First-principles data

Calculations on vanadium dioxide(R) with PBEsol yield an a of 4.540 angstrom, a c lattice constant of 2.807 angstrom, a calculated density of 4.762 g/cm^3, a mean distance to the closest neighbouring atom of 1.907 angstrom, a shortest center-to-vertex distance in the V coordination polyhedron of 1.907 angstrom and a longest center-to-vertex distance in the V coordination polyhedron of 1.919 angstrom. When it is measured, a = 4.53, c = 2.869 Å (rutile, tetragonal high-temperature phase) and the density is 4.65 g/cm³ (tetragonal, theoretical density).
With PBEsol, we obtain for L12 Au₃Pd a Poisson's ratio ν_H in the Hill approximation of 0.424, a v_L (polycrystal) of 3.527 km s⁻¹, an isotropic aggregate V_S of 1.279 km s⁻¹ and a θ_D from elastic constants of 169.6 K.
With PBE, we obtain for Li2Pt7Pd7 in Cm (+1.6% biaxial strain in the (010) plane) a longest center-to-vertex distance in the Li coordination polyhedron of 2.851 angstrom and an ε_⊥ (normal to the (010) plane) of -1.199 %.
Calculations on KBiTi₂O₆ in Amm2, #38 (lattice fixed to that of KBiHf₂O₆) with PBEsol yield an effective mass of electrons of 1.00 m_e.
Calculations on TaNbW₂S₈ in Cmmm, #65 ([001], [100] shear strain component = +1.5%) with LDA yield a D(E) averaged from about 0.4 eV below to about 0.4 eV above E_F of 0.441 states/eV per atom, an E_strained − E_unstrained of 0.975 meV per atom and a τ of 1.100 GPa.
With r2SCAN, we obtain for K4PI in R-3m a formation energy from the elements of -0.82 eV/atom.
Calculations on Ga3AlAs3Sb in Cm (+1.6% uniaxial strain along [001]) with PBEsol yield a calculated smallest valence-to-conduction band gap at the same k-point of 0.230 eV.
Calculations on LaIn₃ in Pm3̄m, #221 with PBE yield a direction-averaged Drude plasma frequency of 5.633 eV and a product of resistivity and electron mean free path, averaged over directions of 12.20 10⁻¹⁶ Ω m².
With r2SCAN, we obtain for Na3V6N11 in P4bm (+1.2% biaxial strain in the (100) plane) a c lattice constant of 5.158 angstrom, a calculated density of 3.117 g/cm^3, a mean distance to the closest neighbouring atom of 1.905 angstrom, a shortest center-to-vertex distance in the N coordination polyhedron of 1.757 angstrom, a longest center-to-vertex distance in the N coordination polyhedron of 1.870 angstrom and an ε_⊥ (normal to the (100) plane) of -1.009 %.
With PBE+D3(BJ), we obtain for VAsCl in P3m1, #156 (+3% isotropic strain within the (0001) plane) a volume per atom of 18.1 A^3/atom.
With MACE-MPA-0 (machine-learned potential), we obtain for ScGe₂NbO₈ in I4̄, #82 (under uniaxial strain of -1% in the [001] direction) a volume per atom of 10.3 A^3/atom.
Calculations on zinc-blende indium arsenide in F4̄3m, #216 (-1.2% isotropic strain within the (111) plane) with PBEsol+D3(BJ) (remark: without LO-TO splitting) yield a highest optical phonon frequency at Γ of 226 1/cm. In experiments on unstrained InAs (F-43m), the highest zone-centre phonon is 221.8 cm⁻¹ (polycrystal, 295 K, micro-Raman).